We ran PBE+U on tetragonal GdNi9Si4 (space group No. 140) and found that its largest local magnetic moment (spin contribution) is 6.900 μ_B.
We ran PBE on A-site-ordered spinel CuGaCr4S8 and found that its theoretical band gap is 0.00 eV.
When tetragonal HfZr2CN2 (space group No. 107) (+0.8% (001) biaxial strain) is calculated with MACE-MPA-0 (machine-learned potential), the cell volume per atom is 12.4 Å³ per atom.
We ran PBE on tetragonal Y2ScBN4 (space group No. 139) and found that its ρ is 4.762 g/cc, its average nearest-neighbor distance is 1.964 angstrom, its unit cell dimension a is 4.827 angstrom, its lattice parameter c is 8.669 angstrom and its average nearest-neighbor distance at the 6-coordinate B site is 2.123 angstrom.
We ran HSE06@PBE on orthorhombic Si2GeO6 (space group No. 21) (-2% (010) biaxial strain) and found that its theoretical lowest direct band-gap energy E_dir is 6.736 eV.
When monoclinic MoSeS (space group No. 12) (-2% (100) biaxial strain) is calculated with GFN1-xTB (tight binding) (remark: doubtful: it relaxed to a cell whose proportions differ from the given one's by over 8%), the theoretical lowest direct band-gap energy E_dir is 1.422 eV.
We ran HSE06@PBE on a 2D form of GaTe and found that its theoretical lowest direct band-gap energy E_dir is 2.504 eV.
When delafossite CuRhO2 (space group R-3m) is calculated with PBE, the theoretical lowest direct band-gap energy E_dir is 0.994 eV.
We ran PBE0 on tetragonal SnGeTiSiO8 (space group No. 119) (at 10 GPa) and found that its theoretical lowest direct band-gap energy E_dir is 4.306 eV.
We ran GFN1-xTB (tight binding) on Cu and found that its cell volume per atom is 14.0 Å³ per atom. Measurements on Cu (Fm-3m) find a volume of 11.81 Å³/atom (diffraction).
We ran PBE on α-LiAlO2 (space group No. 166) (+2.4% (0001) biaxial strain) (remark: without LO-TO splitting) and found that its highest-frequency Γ mode without LO–TO splitting is 675 cm⁻¹.
We ran PBEsol on HfZr3O8 (space group P-4m2) (-0.8% biaxial strain in the (110) plane) and found that its cell volume per atom is 10.9 Å³ per atom.
When hexagonal CdS (+1.5% (0001) biaxial strain) is calculated with PBE, the ΔE vs. the undeformed cell is 3.229 meV atom⁻¹ and the average of the two in-plane principal stresses (tension taken as positive) is 1.280 GPa.
When trigonal Cs2MnCoI6 (space group No. 164) is calculated with PET-OMat-S (machine-learned potential) (remark: without LO-TO splitting), the highest-frequency Γ mode without LO–TO splitting is 147 cm⁻¹.
We ran PBEsol on rhombohedral BiFeO3 (+2.25% (0001) biaxial strain) and found that its magnetic moment per atom is 0.00 Bohr magnetons per atom. Experimentally, BiFeO3 (perovskite) has a saturation moment per atom of 0.01 μB (in a saturating field, 5 K, weak ferromagnetism of canted antiferromagnet, epitaxial film, SQUID magnetometry).
We ran SevenNet-l3i5 (machine-learned potential) on rhombohedral InAlAsSb (space group No. 160) (remark: without LO-TO splitting) and found that its highest-frequency Γ mode without LO–TO splitting is 328 cm⁻¹.